| Crystal | Space group | System | Method | Remark | Result | measured |
|---|---|---|---|---|---|---|
| La5Ir2Ag | I4/mcm | - | DFT (r2SCAN) | - | ΔH_f -0.6 eV per atom | - |
| Ge3AsP2 | C2/m | - | r2SCAN+rVV10 shifted to the HSE06 gap | - | theoretical absorption threshold measured from the band-gap energy 0.47 eV; photon energy hν at the 10 per micron onset of direct absorption 2.40 eV; coefficient of direct absorption for 589 nm light 6.2 per μm; ideal PCE at 0.5 μm absorber thickness (direct transitions only) 21.2 % | - |
| Mn3Al | Pmmm | - | DFT (r2SCAN) | metallic, and in good metals electrons carry most of the heat | bulk-to-shear modulus ratio 1.32; longitudinal acoustic velocity 5.45 km s⁻¹; transverse wave speed c_T 3.34 km s⁻¹; Debye-averaged speed of sound 3.69 km s⁻¹; θ_D 457 K; minimum phonon thermal conductivity 1.2 W/(m·K) | - |
| NiTi6N3 | P21/m | - | DFT (r2SCAN) | - | ΔH_f -1.3 eV per atom | - |
| YSc2Se4 | P2/m | - | DFT (r2SCAN) | - | CIE L* 53; colour parameter a* -4; CIELAB b* -13; metric chroma C*_ab 14 | - |
| ScMg2Ag | Cmcm | - | DFT (r2SCAN) | - | worst-axis resistivity scaling figure of merit ρ_0 × λ 16.4 ×10⁻¹⁶ Ω m² | - |
| Sn3PS4F3 | R3 | - | hybrid DFT (HSE06) | - | theoretical smallest direct band-gap energy E_g,dir 3.42 eV; theoretical E_g^SOC 3.14 eV; theoretical lowest direct energy gap with spin–orbit effects 3.37 eV | - |
| TaNi2Pt8 | C2/m | - | DFT (r2SCAN) | - | Ta local moment -0.06 Bohr magnetons; Ni local moment 0.95 Bohr magnetons | - |
| MnPd2As | Fm-3m | - | DFT (r2SCAN) | - | per-atom electron population of the occupied Mn(3d) states 5.4; DOS-weighted average of E − E_F over occupied Mn 3d states -3.40 eV; per-atom electron population of the occupied Pd(4d) states 9.3; DOS-weighted average of E − E_F over occupied Pd 4d states -3.28 eV; per-atom electron population of the occupied As(4s) states 1.7; DOS-weighted average of E − E_F over occupied As 4s states -11.41 eV | - |
| SrRh4Si3 | P4/mmm | - | DFT (r2SCAN) | - | per-atom electron population of the occupied Rh(4d) states 8.4; DOS-weighted average of E − E_F over occupied Rh 4d states -2.86 eV; per-atom electron population of the occupied Si(3p) states 2.8; DOS-weighted average of E − E_F over occupied Si 3p states -3.69 eV | - |
| C13H15N3O2S | P-1 | - | r2SCAN+rVV10 | - | per-atom electron population of the occupied C(2p) states 2.8; occupied C 2p band centre relative to the VBM -4.63 eV; per-atom electron population of the occupied H(1s) states 0.7; occupied H 1s band centre relative to the VBM -5.21 eV; per-atom electron population of the occupied O(2p) states 4.8; occupied O 2p band centre relative to the VBM -3.66 eV | - |
| FeBO3 | P63/mmc | - | hybrid DFT (HSE06) | - | theoretical smallest direct band-gap energy E_g,dir 2.96 eV | - |
| Ba5In2P6 | Pbam | - | r2SCAN + SOC | - | SOC-corrected r2SCAN band gap 0.35 eV | - |
| Pt3AuZn6 | P21/m | - | DFT (r2SCAN) | - | theoretical E_gap 0.0 eV | - |
| quadruple perovskite DyCu3Fe4O12 | - | - | r2SCAN+U | 4f levels left out; 4f moments left out | rate of change of the band gap with pressure -7.2 meV/GPa; theoretical dE_g/d ln V 1.54 eV; theoretical volume deformation potential of the minimum direct band gap 1.69 eV; volume dependence of the magnetic moment, ∂ln m/∂ln V 0.14; inverse volume compressibility 212 GPa | - |
| NaAg2AsS4 | I-42m | - | DFT (r2SCAN) | - | average electron effective mass 0.30 m0 | - |
| Pt2CdSi | Pmmn | - | DFT (r2SCAN) | - | per-atom electron population of the occupied Pt(5d) states 9.1; DOS-weighted average of E − E_F over occupied Pt 5d states -4.08 eV; per-atom electron population of the occupied Cd(4d) states 10; DOS-weighted average of E − E_F over occupied Cd 4d states -9.00 eV; per-atom electron population of the occupied Si(3p) states 2.7; DOS-weighted average of E − E_F over occupied Si 3p states -5.11 eV | - |
| epsilon-FeO(OH) | - | - | r2SCAN+U | - | B_0 145 GPa | bulk modulus 135 GPa (synchrotron X-ray diffraction) |
| C16H17NO | P21 | - | r2SCAN+rVV10 shifted to the HSE06 gap | - | long-wavelength index of refraction 1.74; high-frequency dielectric constant 3.02; 589 nm refractive index 1.77; long-wavelength refractive-index anisotropy 0.076; birefringence Δn at 589 nm 0.083; ν_d 30 | - |
| EuCdSn | P63mc | - | DFT (r2SCAN) | - | imaginary dielectric function ε_2 (interband only) at 0.5 eV 15; imaginary dielectric function ε_2 (interband only) at 0.75 eV 15; imaginary dielectric function ε_2 (interband only) at 1 eV 13; imaginary dielectric function ε_2 (interband only) at 1.25 eV 11; imaginary dielectric function ε_2 (interband only) at 1.5 eV 14; imaginary dielectric function ε_2 (interband only) at 2 eV 34 | - |
| NbPN3 | Amm2 | - | DFT (r2SCAN) | - | EFG V_zz (Nb) 16.0 ×10²¹ V/m²; quadrupole asymmetry parameter for niobium 0.18; magnitude of the Nb quadrupole coupling constant 124 MHz; max. NQR freq. (Nb) 20.6 MHz; EFG V_zz (P) -5.80 ×10²¹ V/m²; quadrupole asymmetry parameter for phosphorus 0.25 | - |
| C16H14N2O5 | P-1 | - | r2SCAN+rVV10 | - | VB1–VB2 splitting 0.24 eV | - |
| La2MgZn3Ga4 | P-4m2 | - | DFT (r2SCAN) | - | CIE L* 80; colour parameter a* 3; CIELAB b* 0.00; metric chroma C*_ab 3 | - |
| MgIrPdZn | Pmmm | 193Ir Mössbauer spectrum | DFT (r2SCAN) | - | Ir isomer shift δ (vs. Ir metal) -0.86 mm/s | - |